Calculated properties

## bulk Janus 3R-MoSSe
PBE0@PBE results
calculated VBM–CBM gap: 1.8 eV
experiment: MoSSe (Janus 1H monolayer, P3m1): optical gap = 1.75 eV (monolayer, 77 K, photoluminescence)

## ordered Hf0.5Ti0.5O2 (space group P-4m2), fixed HfZrO4 cell
HSE06 results
calculated VBM–CBM gap: 3.6 eV
experiment: Hf0.5Ti0.5O2 (orthorhombic, Pbcn): optical gap = 3.42 eV (film, annealed, indirect allowed transition, XPS Hf:Ti 0.38:0.62, optical absorption)

## Sn2MgO3 (space group P4/nmm), -2.25% biaxial strain in the (001) plane
PBE0@PBE results
calculated VBM–CBM gap: 2.2 eV

## HfZr4CN4 (space group R-3m), +1% biaxial strain parallel to (11-20)
LDA results
calculated VBM–CBM gap: 0.0 eV

## ScGa2AlO6 (space group Cm), -0.75% biaxial strain parallel to (100)
LAK results
calculated VBM–CBM gap: 3.6 eV

## PbSrSn2O6 (space group I-42m)
PBEsol results
calculated VBM–CBM gap: 1.3 eV

## YAl3O6 (space group R3), -3.6% axial strain in the [0001] direction
HSE06@PBE results
calculated VBM–CBM gap: 6.8 eV

## HgZn5Se6 (space group Pm), (001) biaxial strain, ε_∥ = +2%, ε_⊥ = 0
PBEsol+D3(BJ) results
calculated VBM–CBM gap: 0.5 eV

## ordered Ta0.25Nb0.75C (space group C2/m), 4.5 GPa
r2SCAN results
calculated VBM–CBM gap: 0.0 eV

## Bi3Sb3Te4Se2 (space group P3m1)
HSE06 results
remark: doubtful: the step to a band edge, which was taken from another method's bands, may not hold here
calculated VBM–CBM gap: 0.4 eV

## GaB7P8 (space group Pmm2)
SCAN results
calculated VBM–CBM gap: 0.4 eV

## Si2GeO6 (space group C222), +0.8% axial strain in the [100] direction
PBEsol results
calculated VBM–CBM gap: 4.6 eV

## InGa2YN4 (space group P-42m)
HSE06 results
calculated VBM–CBM gap: 2.0 eV

## LiMn2InTe4 (space group I-42m)
rSCAN results
calculated VBM–CBM gap: 1.6 eV

## ZrRuSi (space group P-62m), +2.25% shear strain between [1-100] and [11-20]
PBE results
calculated VBM–CBM gap: 0.0 eV
experiment: unstrained ZrRuSi (Fe2P type, P-62m): band gap = 0 eV (a metal, no gap)

## TiVO4 (space group Pc), -2.25% uniaxial strain along [010]
PBE results
calculated VBM–CBM gap: 0.0 eV